First-principles data

- lutetium zirconium oxide (Lu4Zr3O12) (P1, no. 1), scandium at the lutetium position (Sc(Lu)) (site 4 of 4), 25% Sc: r2SCAN+D3(BJ)-ATM calculated widest DOS gap near the Fermi level E_F 4.671 eV, calculated energy gap between occupied and unoccupied states 4.671 eV
- zirconium fluoride (ZrF4) (I4_1/amd, no. 141), antimony at the zirconium position (Sb(Zr)), 1 in 8: HSE06 calculated widest DOS gap near the Fermi level E_F 3.350 eV, calculated energy gap between occupied and unoccupied states 1.605 eV, total magnetization of the cell 1 μB, maximum atom-resolved spin moment 0.269 μB
- ScSbSe2Te (P1, no. 1), chlorine at the tellurium position (Cl(Te)) (next to 2 Sb and 1 Sc), 1 in 6: HSE06+D3(BJ) (remark: doubtful) calculated widest DOS gap near the Fermi level E_F 0.503 eV
- HfGe3Si2N8 (R3m), neutral Ge vacancy, 28-atom cell: PBEsol calculated widest DOS gap near the Fermi level E_F 1.307 eV, calculated energy gap between occupied and unoccupied states 1.307 eV
- AlSrSiN3 (P2_1, no. 4): DD-r2SCANH calculated widest DOS gap near the Fermi level E_F 5.451 eV, calculated energy gap between occupied and unoccupied states 5.451 eV
- Zn5MgS5Te (P3m1, no. 156): DD-r2SCANH calculated widest DOS gap near the Fermi level E_F 1.780 eV, calculated energy gap between occupied and unoccupied states 1.780 eV
- 2H-GaP, titanium at the gallium position (Ti(Ga)), 1 in 18: HSE06 (remark: doubtful) calculated widest DOS gap near the Fermi level E_F 0.839 eV [expt.: GaP (P63mc): band gap = 2.19 eV (nanostructure, film, 10 K, photoluminescence excitation)]
- GeSiO4 (P222_1, no. 17): HSE06 calculated widest DOS gap near the Fermi level E_F 6.516 eV, calculated energy gap between occupied and unoccupied states 6.516 eV